DFT results

compound  symmetry  case  theory  remark  result  lab value
GaCsO2  I-42d  -  r2SCAN+U  -  formation energy from the elements -2.06 eV atom⁻¹  -
Ta3WTe2  Pmma  -  r2SCAN+rVV10  -  formation energy from the elements -0.16 eV atom⁻¹  -
strontium selenogallate (SrGa2Se4)  I422  -  r2SCAN+rVV10  -  formation energy from the elements -1.22 eV atom⁻¹  -
LuBaCsI6  R3  -  PBE  -  net spin moment 0.00 Bohr magnetons per atom  -
ScTe  Fm-3m  -  r2SCAN+rVV10  -  atomic volume 25.1 A^3/atom  ScTe (P63/mmc): volume = 24.71 Å³/atom (293 K, diffraction)
joséite-B (Bi4Te2S)  -  -  PBE  -  net spin moment 0.00 Bohr magnetons per atom  -
tulameenite (CuPt2Fe)  -  -  r2SCAN+rVV10  -  maximum local magnetic moment 3.48 Bohr magnetons; magnetization 0.00 T; modulus of the electron spin polarization P(EF) 0.0 %; min(E_non-FM) − EFM -149 meV per magnetic atom  -
P8O17  P1  -  r2SCAN+D4  -  formation energy from the elements -1.97 eV atom⁻¹  -
HgPd(CN)2  I4/mmm  -  LDA  -  theoretical density 6.54 g/cm^3; total DOS at the Fermi energy 0.07 per eV per atom  -
HgCs2Te2  Pbam  -  PBE  -  net spin moment 0.00 Bohr magnetons per atom  -
OsLuB2  Pnma  -  r²SCAN  -  formation energy from the elements -0.69 eV atom⁻¹  -
calcium metagermanate (CaGeO3)  I4/mcm  -  r²SCAN  -  calculated E_gap 2.50 eV  -
CrPtSb  F-43m  -  PBE  -  atomic volume 20.1 A^3/atom  -
GaPd2Dy  Pnma  -  PBE  -  formation energy from the elements -0.89 eV atom⁻¹  -
PtCa4Sb2  P4/mmm  -  PBE  -  atomic volume 29.5 A^3/atom  -
BaSO3  P21/m  -  PBE  -  theoretical density 4.25 g/cm^3; decomposition energy (negative if stable) 52 meV per atom; cohesive energy Ec 5.03 eV atom⁻¹  density = 4.44 g/cm³ (monoclinic, 298 K)
K3RuO5  P63mc  -  r²SCAN  -  maximum local magnetic moment 0.91 Bohr magnetons; magnetization 0.00 T  -
indium sesquiselenide (In2Se3)  I41/amd  -  r2SCAN+rVV10  -  bulk modulus B0 48 GPa  In2Se3 (beta' (monoclinic, layered), C2/m): bulk modulus = 41.7 GPa (powder, synchrotron XRD in diamond anvil cell)
In5NaSe5S3  R3m  -  a learned potential, at 300 K with vibrations, on a structure that the potential relaxed and DFT didn't  -  MLIP atomic volume at 300 K with phonon contributions 25.28 A^3/atom  -
AlIr2Lu  Fm-3m  NSP calculation  r²SCAN  -  theoretical density 15.23 g/cm^3; cohesive energy Ec 6.46 eV atom⁻¹; total DOS at the Fermi energy 0.06 per eV per atom  -
SrLiF3  Pnma  -  r2SCAN+rVV10  -  net spin moment 0.00 Bohr magnetons per atom  -
PaYBa2O6  Fm-3m  -  HSE06  -  net spin moment 0.00 Bohr magnetons per atom  -
LuTl2LiF6  R-3m  -  HSE06  -  net spin moment 0.00 Bohr magnetons per atom  -
ordered Hf0.25Ti0.75Ni  Pm  -  r²SCAN  -  net spin moment 0.00 Bohr magnetons per atom  -
strontium zincate (SrZnO2)  Pnma  -  r²SCAN  -  theoretical density 5.59 g/cm^3; decomposition energy (negative if stable) -16 meV per atom; cohesive energy Ec 4.56 eV atom⁻¹  -
Rb3Er(PO4)2  P-3m1  -  HSE06  4f levels left out  calculated E_gap 6.69 eV  -
lanthanum nickel manganese oxide (La2NiMnO6)  Pmma  -  r²SCAN  -  net spin moment 0.00 Bohr magnetons per atom  La2NiMnO6 (P21/c): saturation moment per atom = 0.424 μB (polycrystal, magnetisation at 5 K and 5 T)
Tl2IBr  R-3m  -  r²SCAN  -  high-frequency dielectric constant ε∞ (r2SCAN) 5.20  -
ZrLaSbO6  P6322  -  HSE06  -  calculated minimum direct band gap 5.45 eV  -
Mn3Rb2Te4  Ccce  -  r2SCAN+rVV10  -  formation energy from the elements -0.91 eV atom⁻¹  -
YRh2Al3  P6/mmm  -  r²SCAN  -  formation energy from the elements -0.96 eV atom⁻¹  -
ZrScLiO4  Pnma  -  r²SCAN  -  theoretical density 4.07 g/cm^3; decomposition energy (negative if stable) 67 meV per atom; cohesive energy Ec 6.63 eV atom⁻¹  -